At the PBEsol level, ZrOS (space group P-4m2, No. 115) shows a cell volume per atom of 19 Å³ per atom. Measurements on ZrOS (P213) find a volume of 15.40 Å³/atom (diffraction).